Simulation summary

r2SCAN+D3 predicts that tetragonal Heusler Rh₂FeSn has a volume of 14.7 Å³ per atom.
vdW-DF-cx predicts that LiF (Fm-3m) has a volume of 8.3 Å³ per atom. When it is measured, the volume is 8.17 Å³/atom (diffraction).